According to GGA-PBE, the (10$\bar{1}$0) face of TiSiC$_{2}$ [No. 186] (8.3 Å film) has a surface energy γ of 1.75 J/m^2. At the GGA-PBEsol level, the (001) surface of Mg4Sb2O [I4/mmm] (21.6 Å film) shows a mean distance to the closest neighbouring atom of 2.396 Å, a z$_{max}$ − z$_{min}$ of the slab's atomic positions of 18.82 Å and a shortest nearest-neighbor distance of 2.157 Å. According to PET-OMat-S (machine-learned potential), the (11$\bar{2}$0) face of Ni$_{3}$Ge$_{2}$ [No. 187] (5.8 Å film) has a surface energy γ of 1.22 J/m^2. At the MACE-MPA-0+D3(BJ) (machine-learned potential) level, gamma-TaNO shows an atomic volume of 13.7 Å^3/atom. Measurements on it find a volume of 13.51 Å³/atom (diffraction). At the GGA-PBE level, ordered Tl$_{3}$Ta$_{0.5}$Nb$_{0.5}$Se$_{4}$ [No. 215] shows a CBM effective mass of 1.23 m_e. At the MACE-MPA-0 (machine-learned potential) level, Mo$_{3}$Mn$_{3}$Pt$_{2}$ [No. 187] shows an E$_{form}$ of -0.10 eV per atom. According to MACE-MPA-0 (machine-learned potential), the (10$\bar{1}$0) face of hcp hafnium metal (11.0 Å film) has a surface energy γ of 1.83 J/m^2. According to MACE-MPA-0+D3(BJ) (machine-learned potential), the (10$\bar{1}$0) face of NaLi$_{2}$H$_{3}$ [No. 164] (7.9 Å film) has a surface energy γ of 1.03 J/m^2. At the PBE+rVV10L level, dhcp aluminium shows an electronic density of states near the Fermi level (within about 0.4 eV) of 0.395 states/eV per atom. At the EAM (force field) level, the (001) face of CuAu$_{2}$ [No. 15] (9.1 Å film) shows a surface energy γ of 1.28 J/m^2. According to GGA-PBE, ordered Hf$_{0.75}$Zr$_{0.25}$O$_{2}$ [No. 71] has a transverse wave speed c$_{T}$ in a polycrystalline solid of 3.516 km/s and a Debye characteristic temperature from elastic data of 499.5 K. According to PBE+D3(BJ), a sheet of ordered GaTe$_{0.5}$Se$_{0.5}$ [No. 156] (4 layers) has a cleavage energy E$_{cl}$ of 0.33 J/m^2. According to GGA-PBEsol, a (010) film of nickel monosilicide (NiSi) (about 10 Å thick) has a lattice parameter along the a axis of 2.966 Å, a lattice constant b of 4.686 Å, a mean distance to the closest neighbouring atom of 2.311 Å and a separation of the outermost nuclei along the surface normal of 8.133 Å. At the HSE06@PBE level, the (100) face of GeSi$_{5}$ [No. 44] (5.8 Å film, hydrogen-capped) shows an ionization energy of 5.23 eV. At the DFT-LDA level, a neutral Sn-on-Ge antisite (site 2 of 5) in SnGe5 [P3m1] (24-atom cell, Ge-rich) (remark: doubtful: it includes the strain energy of another functional's geometry) shows an E$_{f}$ of -0.14 eV. According to GGA-PBEsol, a neutral monovacancy ($\mathrm{V_{Hg}}$) (11-fold site) in quicksilver (Hg) [No. 191] (27-atom cell, from the pure elements) has an E$_{f}$ of 0.17 eV. At the r²SCAN level, Sr2ZrSnO6 [I4/m] shows a lattice parameter along the a axis of 5.742 Å and a c lattice constant of 8.277 Å. According to HSE06@PBE, Mg2SnO4 [Pbam] has a computed bandgap energy of 4.58 eV. According to GGA-PBEsol, Sc3InGa2N6 [P3m1] has an incompressibility of 152 GPa. According to r²SCAN, ordered W$_{0.5}$Mo$_{0.5}$Si$_{2}$ [No. 123] has an electronic density of states near the Fermi level (within about 0.4 eV) of 0.097 states/eV per atom. According to HSE06@PBE, a sheet of 3R-tungsten(IV) sulfide [No. 160] (2 layers) (remark: doubtful) has an ionization energy of 5.56 eV. In the lab, WS2 (R3m) shows an ionisation energy of 5.74 eV (film, 1 layer). According to r²SCAN, a neutral vacancy on the S sublattice ($\mathrm{V_{S}}$) (next to 2 Re and 1 Ta) in TaReS$_{2}$Te$_{2}$ [No. 44] (24-atom cell, from the pure elements) has an E$_{f}$ of 3.84 eV. At the DFT-LDA level, ordered Si$_{0.5}$Ge$_{0.5}$C$_{2}$N$_{4}$ [No. 215] (remark: doubtful) shows a direction-averaged hole mass m$_{h}$ (harmonic mean) of 1.031 m_e. At the GGA-PBE level, the (100) face of LaPt$_{2}$GeSi [No. 129] (6.5 Å film) shows a work function of 3.96 eV.